Calculated properties

Calculations on B3As2Sb (I-4m2, No. 119) ((001)-plane biaxial strain: +2%, cell clamped out of plane) with r²SCAN yield a calculated band gap of 0.91 eV. With MACE-MPA-0+D3(BJ) (machine-learned potential), we obtain for C2SbO3 (C2/m, No. 12) (remark: doubtful: it relaxed to a cell whose proportions differ from the given one's by over 8%) a shear modulus (Hill average) of 11.80 GPa, a Young's modulus (Hill average) of 30.12 GPa, a highest zone-centre vibration of the computed cell of 1688 cm⁻¹ and a Poisson's ratio (Hill average) of 0.277. Calculations on TiIrZnAl (F-43m) with rVV10 yield a formation energy of -0.62 eV per atom. With HISS, we obtain for Hf2TaReS4Se4 (C2/m) a calculated band gap of 0.00 eV. In experiments on unstrained TaFeSb (F-43m), the thermal conductivity is 8.8 W/(m K) (polycrystal, 295 K, laser flash). Calculations on half-Heusler TaFeSb ((111) biaxial strain, ε = +2.4%) with PET-OMat-S (machine-learned potential) yield a mean lattice thermal conductivity at 300 K of 19.18 W/(m K), a lattice thermal conductivity across the c axis at 300 K of 18.88 W/(m K), a lattice thermal conductivity along the c axis at 300 K of 19.78 W/(m K) and a mean lattice thermal conductivity at 300 K with a single isotope of each element of 19.31 W/(m K). Calculations on LiH4WNS4 (I-4) with DD-PBE0+SOC yield a calculated smallest direct gap of 3.456 eV. Calculations on YPtP2 (I-4m2, No. 119) with SevenNet-0 (machine-learned potential) yield an elastic constant C44 of 16.82 GPa, a Poisson's ratio (Hill average) of 0.408, a longitudinal speed of sound in a polycrystal of 4.467 km/s, a transverse speed of sound in a polycrystal of 1.763 km/s and an elastic Debye temperature of 222.9 K. Calculations on Hf2AlB6 (P6/mmm, No. 191) with MACE-MPA-0 (machine-learned potential) yield a volume of 9.5 Å³ per atom.